ZnBeS2 (P3m1), biaxial ε∥ = +3%, (0001) plane by GGA-PBE => volume per atom 18.1 A^3/atom
GeBiSbSe4 (Cm) by optB88-vdW => volume per atom 27.7 A^3/atom
Al2TaVO8 (P2) by GGA-PBE => volume per atom 9.8 A^3/atom
B20 ruthenium monosilicide by r²SCAN => volume per atom 13.0 A^3/atom
hafnium(IV) oxide (HfO2) (Pca21), biaxial ε∥ = +1.5%, (001) plane by CHGNet 0.3.0 (machine-learned potential) => volume per atom 11.6 A^3/atom [observed: unstrained HfO2 (P21/c): volume = 11.53 Å³/atom (diffraction)]
Pt3Ru7 (Amm2), ε_[001] = +1.2%, uniaxial by PET-MAD-S 1.6 (machine-learned potential) => volume per atom 14.1 A^3/atom
Fe2Ti3Si3 (P63/mcm) by GGA-PBE => volume per atom 13.4 A^3/atom
molybdenum sulfoselenide (MoSeS) (C2/m), biaxial ε∥ = -1%, (100) plane by GFN1-xTB (tight binding) (remark: doubtful: it relaxed to a cell whose proportions differ from the given one's by over 8%) => volume per atom 18.7 A^3/atom
CoVSi (Pnma), biaxial ε∥ = -1.5%, (001) plane by PET-OMAD-S (machine-learned potential) => volume per atom 11.4 A^3/atom [observed: unstrained CoVSi (Pnma): volume = 12.23 Å³/atom (293 K, diffraction)]
InGaSeTe (R3m), +3% biaxial strain in the (0001) plane by DFT-LDA => volume per atom 29.1 A^3/atom
ScSi2TaO8 (I-4m2) by DFT-LDA => volume per atom 10.2 A^3/atom
SnNi2Pd (Fm-3m) by RPBE => volume per atom 14.6 A^3/atom